Computed values

formula; space group; functional; remark; energy of formation [eV per atom]; expt.
tetragonal Pt2Si; -; optB86b-vdW; -; -0.67; formation enthalpy -190 kJ/mol (298.15 K, calorimetry)
AsSb6SiZr10; P-31m, #162; MACE-MPA-0 (machine-learned potential); -; -0.83; -
AlAsGa2P2; P3m1, #156; r2SCAN; -; -0.56; -
CoCs2S2; Ibam, #72; MACE-MPA-0 (machine-learned potential); doubtful: it relaxed to a cell whose proportions differ from the given one's by over 8%; -0.77; -